With PBEsol, we obtain for Ca3Mg2Cu2As4 (P-3m1) a computed band gap of 0.25 eV. Calculations on CoMo3 (Immm) with HISS yield a density of states within about 0.2 eV of the Fermi level of 0.478 states/eV per atom, a spin polarisation near the Fermi level of -0.58 % and a largest spin moment on one atom of 2.087 μB. With PET-MAD-S 1.6 (machine-learned potential), we obtain for HfRuTe (F-43m) (remark: without LO-TO splitting) a highest zone-center phonon of 199 cm⁻¹. With PBEsol, we obtain for ZrScFePd (I4/mmm) a formation energy of -0.50 eV per atom. With r2SCAN0, we obtain for chalcopyrite CuGaS2 (-1.5% equibiaxial strain in (001)) a computed smallest direct gap of 3.170 eV. In experiments on unstrained CuGaS2 (chalcopyrite, I-42d), the band gap is 2.4 eV. Calculations on Ba2InO3F (P4/nmm) (+2% equibiaxial strain in (001)) with PET-OMAD-S (machine-learned potential) yield an energy relative to the unstrained cell of 5.857 meV/atom and a mean in-plane stress, positive in tension of 2.647 GPa. With r2SCAN0, we obtain for ordered Sc0.6In0.4N (R-3m) a computed smallest direct gap of 4.054 eV. With r2SCAN, we obtain for Ta3Nb2CN4 (P-6m2) a mean distance to the nearest neighbour of 2.217 Å, a lattice constant a of 2.962 Å, a lattice constant c of 14.38 Å and a mean distance from the Nb site to its 6 nearest neighbours of 2.251 Å. With r2SCAN, we obtain for CdInGaSe2Te2 (C2) (at 1 GPa) a longest distance from Ga to its first shell of neighbours of 2.611 Å and a change in volume of -2.995 %. With PBEsol, we obtain for Sc3CoIn2 (P4/mmm) (-2.4% biaxial strain in the (110) plane) a strain normal to the (110) plane of 1.766 %. Calculations on ZrRuCoP2 (I-4m2) with PBEsol yield a phonon-limited resistivity at 300 K of 26.2 μΩ cm. With PBEsol+D3(BJ), we obtain for ordered SnSe1.75S0.25 (R3m) an electron effective mass of 0.33 electron masses. Calculations on W3Co (Pm-3n) with SevenNet-0 (machine-learned potential) yield a volume of 14.9 Å³ per atom. Calculations on CdO (Fm-3m) (-1.5% biaxial strain in the (110) plane) with PET-OMAD-S (machine-learned potential) yield an energy relative to the unstrained cell of 3.629 meV/atom and a mean in-plane stress, positive in tension of -2.998 GPa. Calculations on Ga2AlSb3 (Cm) with PBEsol yield a formation energy of -0.12 eV per atom. Calculations on Ca2TaN3 (C2/c) with HSEsol (remark: without LO-TO splitting) yield a highest zone-center phonon of 800 cm⁻¹. With r2SCAN, we obtain for Nb4N5 (I4/m) (+1.5% uniaxial strain along [100]) a lattice constant c of 4.266 Å, a density of 7.171 g/cm³, a mean distance to the nearest neighbour of 2.111 Å, a shortest distance from N to its first shell of neighbours of 2.079 Å, a longest distance from N to its first shell of neighbours of 2.252 Å and a mean transverse strain of -0.272 %. Experiment gives unstrained Nb4N5 (I4/m) a = 6.853, c = 4.27 Å (powder). Calculations on WGe2 (I4/mmm) (+1% biaxial strain in the (001) plane) with PBEsol (remark: without LO-TO splitting) yield a highest zone-center phonon of 269 cm⁻¹. Calculations on YGaBAs3 (C2221) with r2SCAN (remark: doubtful) yield a hole mass (harmonic mean over directions) of 0.229 m_e. With HISS+SOC, we obtain for Ba2AlSbO6 (Fm-3m) a volume of 12.4 Å³ per atom. With PET-OMAD-S (machine-learned potential), we obtain for Zn3S2Te (Imm2) a bulk modulus of 64 GPa. With PBEsol, we obtain for KSbTe2 (R-3m) (remark: doubtful) a hole mass (harmonic mean over directions) of 1.051 m_e. With r2SCAN, we obtain for ScCuTe2 (P-421m) a lowest optical phonon at the zone centre (negative if imaginary) of 48.81 cm⁻¹. With HSE06, we obtain for Mg2GeSiN4 (I-4) a density of 3.852 g/cm³, a mean distance to the nearest neighbour of 1.848 Å, a lattice constant a of 4.632 Å, a lattice constant c of 8.254 Å and a mean distance from the Mg site to its 4 nearest neighbours of 2.087 Å. With revPBE0, we obtain for Ag2SnS2Te (Imm2) a computed band gap of 1.62 eV. With LDA, we obtain for CaRhGa3 (I4mm) a formation energy of -0.58 eV per atom. Calculations on MoZr2TiN4 (Pmm2) with PET-OMat-S (machine-learned potential) (remark: without LO-TO splitting) yield a highest zone-center phonon of 557 cm⁻¹. With r2SCAN, we obtain for NiAg4Sn (C2/m) (at the lattice parameters of PdAg4Sn) a mean distance to the nearest neighbour of 2.764 Å and a mean distance from the Ni site to its 12 nearest neighbours of 2.895 Å. With PBEsol, we obtain for La2Zn2Al4SiGe (Amm2) a volume of 19.2 Å³ per atom. Calculations on Si4Ge3Sn (Cm) with r2SCAN (remark: without LO-TO splitting) yield a highest zone-center phonon of 500 cm⁻¹. With r2SCAN+SOC, we obtain for SrMgZn2Ga (Imm2) a computed band gap of 0.00 eV. Calculations on In2Ga2Al3Sb7 (R3m) with PBEsol yield a volume of 30.5 Å³ per atom.